First-principles data

DFT-r2SCAN gives Mn$_4$ScCaSi$_4$ [P4/mmm, No. 123] a maximum local magnetic moment of 3.23 μB, a μ_0M_s of 0.00 T, an abs((N_↑ − N_↓)/(N_↑ + N_↓)) at E$_F$ of 0.00 % and a lowest energy among non-FM spin configurations, referenced to FM of -38 meV per magnetic atom.
As measured, SnNiCoMn (F-43m) has a saturation moment per atom of 1.2 μB (5 K, magnetisation isotherm to 50 kOe). DFT-r2SCAN predicts that quaternary Heusler SnNiCoMn has a maximum local magnetic moment of 3.80 μB, a μ_0M_s of 1.26 T, an abs((N_↑ − N_↓)/(N_↑ + N_↓)) at E$_F$ of 48 % and a lowest energy among non-FM spin configurations, referenced to FM of 104.3 meV per magnetic atom.
r2SCAN+U gives FeAcO$_3$ [Pm$\bar{3}$m, No. 221] a maximum local magnetic moment of 3.90 μB, a μ_0M_s of 0.00 T and a lowest energy among non-FM spin configurations, referenced to FM of -310 meV per magnetic atom.
DFT-r2SCAN gives CaLaC [C2/m] (remark: the magnetic order is undecided) a maximum local magnetic moment of 0.10 μB, a μ_0M_s of 0.07 T and an abs((N_↑ − N_↓)/(N_↑ + N_↓)) at E$_F$ of 18 %.